DFT results

Stillinger-Weber (force field) predicts that Cd<sub>3</sub>SeTe<sub>2</sub> (#8) (Cm site ordering, fraction of unlike pairs = 44%) has an average volume per atom of 31.8 Å3/atom. As measured, TiO2 (P42/mnm) has a volume of 10.40 Å³/atom (diffraction). PBEsol predicts that rutile TiO2 (P42/mnm) has an average volume per atom of 10.4 Å3/atom.